LaPd2Ga3 (space group #191), biaxial ε∥ = +1.2%, (10-10) plane | GGA-PBEsol | calculated energy gap 0.00 eV
Cu2Te (space group Fm-3m), at 9 GPa | GGA-PBE (remark: doubtful: the gap is so narrow that the bands may be crossed or inverted) | calculated energy gap 0.03 eV [experiment: Cu2Te (hexagonal) at ambient pressure: band gap = 1.1 eV (300 K, direct, uncertain)]
Pb2ZrHfO6 (space group Fm-3m), on the lattice of Pb2ZrTiO6 | r²SCAN | calculated energy gap 2.92 eV
HfZr2TiO8 (space group #21), biaxial ε∥ = +2%, (001) plane | HSE | calculated energy gap 4.60 eV
Hg2SeTe (space group #160), +2% [0001] uniaxial strain, lateral dimensions fixed | LAK | calculated energy gap 0.00 eV
WSSe (space group R3m), +1.5% biaxial strain in the (0001) plane | GW (G0W0 from PBE) | calculated energy gap 1.20 eV [experiment: WSSe (R3m): optical gap = 1.77 eV (film, 1 layer, 295 K, micro-photoluminescence peak)]
CaMgAsBr (space group #25), pressure: 3 GPa | GGA-PBEsol | calculated energy gap 0.00 eV
ε-ditungsten carbide, +3% equibiaxial strain in (0001), other strain components zero | GGA-PBE | calculated energy gap 0.00 eV [experiment: unstrained W2C (orthorhombic, Pbcn): band gap = 0 eV (metallic, no gap)]
Cd2TiSnO6 (space group #146), biaxial ε∥ = -2%, (0001) plane | GGA-PBE | calculated energy gap 2.31 eV
Pt6GeSi2 (space group P31m), +1.5% biaxial strain in the (0001) plane | GGA-PBEsol | calculated energy gap 0.00 eV
Pt3TeSSe4, nanosheet, uniaxial strain εxx = +0.8%, x ∥ shortest lattice vector | GGA-PBEsol | calculated energy gap 1.14 eV
InGaP2 (space group #156) | HSE06@PBE | calculated energy gap 1.34 eV [experiment: Ga0.5In0.5P (alloy, F-43m): band gap = 1.9 eV (298 K, direct, random alloy (disordered Ga/In))]
MgSiV2O8 (space group #38) | HSE03 | calculated energy gap 2.04 eV
Ti2TaMoSi4 (space group #25) | MS2 | calculated energy gap 0.00 eV
NaLaHfTiO6 (space group F-43m) | GGA-PBEsol | calculated energy gap 2.37 eV
InSbSTe2, nanosheet | HSE | calculated energy gap 0.97 eV
SnAs2Se4 (space group #119) | WC | calculated energy gap 0.00 eV
TaWSSe3 (space group #156), biaxial ε∥ = +1.5%, (0001) plane | SCAN | calculated energy gap 0.00 eV
Mg3PAs (space group #25), biaxial ε∥ = +3%, (001) plane | HSE06@PBE | calculated energy gap 1.74 eV
K3Sb (space group P63/mmc) | DFT-LDA | calculated energy gap 0.44 eV [experiment: band gap = 1.1 eV (hexagonal, Na3As type, n-type)]
In4GaAlN6 (space group #156), +2% uniaxial deformation along [11-20] | HSE06@PBE | calculated energy gap 1.29 eV
Al5P2As3 (space group #119), +2% uniaxial deformation along [100] | r²SCAN | calculated energy gap 1.67 eV
MgSn3O4 (space group P4mm) | HSE06@PBE | calculated energy gap 1.77 eV
TaWSe4 (space group #187), -1.5% uniaxial deformation along [11-20] | PBE+D3(BJ) | calculated energy gap 0.00 eV
MgFeO2 (space group #166), biaxial ε∥ = +1.6%, (0001) plane | GGA-PBE | calculated energy gap 0.00 eV
SnHfSi2O8 (space group Imm2), +1.6% biaxial strain in the (001) plane, other dimensions held | HSE06@PBE | calculated energy gap 4.61 eV
rock-salt hafnium nitride (space group #225) | LDA+SOC | calculated energy gap 0.00 eV [experiment: band gap = 0 eV (a metal, no gap)]
Sr2OBr2 (space group Cmmm), on the lattice of Sr2OCl2 | GGA-PBEsol | calculated energy gap 2.94 eV
In4Al2P3Sb3 (space group #156) | LAK | calculated energy gap 0.22 eV
Y2O3 (yttrium oxide) (space group #167), biaxial ε∥ = -1.6%, (11-20) plane | GGA-PBE | calculated energy gap 4.43 eV [experiment: unstrained Y2O3 (bixbyite, Ia-3): band gap = 5.5 eV]
4H-silicon carbide, initial space group P63mc, form 1 | GW (G0W0 from PBE) | calculated energy gap 3.07 eV [experiment: band gap = 3.23 eV (4H, 300 K)]
TiHf3Se4Te4 (space group #156) | r²SCAN | calculated energy gap 0.00 eV